{"compound": "BaPb3Al2Nb2O12", "space_group": "I4mm", "method": "r2SCAN", "remark": "doubtful", "harmonic mean of the directional hole effective masses [mₑ]": 0.941}
{"compound": "LiCuB2C2", "space_group": "Imm2, #44", "system": "ε_[001] = +0.8%, uniaxial", "method": "PET-OMAD-S (machine-learned potential)", "V/N [Å3/atom]": 8.1}
{"compound": "t-Te", "method": "PBEsol+D3(BJ)", "V/N [Å3/atom]": 30.8, "experimental value": "volume 34.00 Å³/atom (diffraction)"}
{"compound": "ordered PtSi0.25Ge0.75", "space_group": "Pm, #6", "system": "(100) biaxial strain, ε = +2%", "method": "PBEsol", "V/N [Å3/atom]": 16.1}
{"compound": "VHf2NbO8", "space_group": "Cmm2", "method": "WC", "DOS within ~0.4 eV of EF [states/eV per atom]": 0.323, "spin polarization near EF [%]": 98.70, "maximum spin magnetic moment on a single atom [μB]": 1.692}
{"compound": "strontium titanium ruthenium oxide Sr2TiRuO6", "space_group": "I4/m, #87", "system": "(001) biaxial strain, ε = +0.5%", "method": "MACE-MPA-0 (machine-learned potential)", "V/N [Å3/atom]": 12.5}
{"compound": "hafnium tantalum oxide HfTaO4", "space_group": "I4_1/a, #88", "method": "MACE-MPA-0 (machine-learned potential)", "lowest zone-center optical phonon frequency (negative if imaginary) [cm^-1]": -77.51}
{"compound": "ordered Hf0.5Ti0.5O2", "space_group": "P4/nbm, #125", "method": "GLLB-SC", "remark": "doubtful", "harmonic mean of the directional hole effective masses [mₑ]": 3.462}
{"compound": "NaYGe2O6", "space_group": "P4/mmm, #123", "method": "LDA", "remark": "doubtful: it includes the strain energy of another functional's geometry", "formation enthalpy [eV/atom]": -2.41}
{"compound": "calcium iron niobium oxide CaFe2Nb2O9", "space_group": "Cmc2_1, #36", "method": "r2SCAN", "net magnetization [μ_B/atom]": 0.00}
{"compound": "ordered InAs0.5Sb0.5", "space_group": "R3m, #160", "system": "ε_[1-100] = +2%, uniaxial", "method": "PBEsol", "mean transverse strain ε_trans [%]": -0.592}
{"compound": "Mg6SiSnGe", "space_group": "Imm2, #44", "system": "(010) biaxial strain, ε = +1.6%", "method": "PBE", "theoretical band-gap energy [eV]": 0.00}
{"compound": "aluminum antimonide AlSb", "space_group": "Cmcm, #63", "method": "PBEsol+D3(BJ)", "remark": "doubtful: it relaxed to a cell whose proportions differ from the given one's by over 8%", "V/N [Å3/atom]": 21.7, "experimental value": "AlSb (F-43m): volume 28.86 Å³/atom (diffraction)"}
{"compound": "wurtzite AlP", "space_group": "P6_3mc, #186", "method": "HSE06", "theoretical direct band gap [eV]": 3.242, "experimental value": "AlP (zincblende, F-43m): smallest direct gap 3.62 eV (300 K, excitonic gap, photoluminescence)"}
{"compound": "6H-ZnS", "space_group": "P63mc", "system": "started as P63mc (form 1)", "method": "LDA", "bulk modulus K [GPa]": 85, "experimental value": "ZnS (zincblende, F-43m): bulk modulus 76 GPa"}
{"compound": "ordered Cd0.2Zn0.8Se", "space_group": "I-4m2, #119", "system": "ε_[110] = +0.8%, uniaxial", "method": "PBE", "V/N [Å3/atom]": 24.8}
{"compound": "Li-Lu-Pt compound LiLu2Pt", "space_group": "Fm-3m, #225", "system": "in the unit cell of LiSc2Pt", "method": "SCAN", "DOS within ~0.2 eV of EF [states/eV per atom]": 0.584, "average vF [10⁵ m/s]": 3.342}
{"compound": "rubidium cesium scandium fluoride Rb2CsScF6", "space_group": "I4/m, #87", "method": "r2SCAN", "V/N [Å3/atom]": 20.5}
{"compound": "titanium ruthenium iron oxide Ti2RuFeO6", "space_group": "R3, #146", "method": "PET-OMat-S (machine-learned potential)", "V/N [Å3/atom]": 10.6}
{"compound": "Cd2SeS", "space_group": "P-4m2", "method": "LDA", "theoretical band-gap energy [eV]": 0.54}
{"compound": "sibirskite (CaHBO3)", "system": "+2% biaxial strain parallel to (001), zero out-of-plane strain", "method": "MACE-MPA-0 (machine-learned potential)", "energy difference ΔE with respect to the unstrained lattice [meV per atom]": 5.011, "direction-averaged in-plane stress σip (positive for tension) [GPa]": 3.495}
{"compound": "Al4SbAs3", "space_group": "P-43m", "system": "+1.5% uniaxial strain along [001]", "method": "SCAN", "average electron effective mass [mₑ]": 0.17}
{"compound": "Y3Si6N11", "space_group": "P4bm", "method": "HSE06@PBE", "theoretical band-gap energy [eV]": 4.46}
{"compound": "ZrTaC2", "space_group": "P4/mmm", "method": "r2SCAN", "formation enthalpy [eV/atom]": -0.91}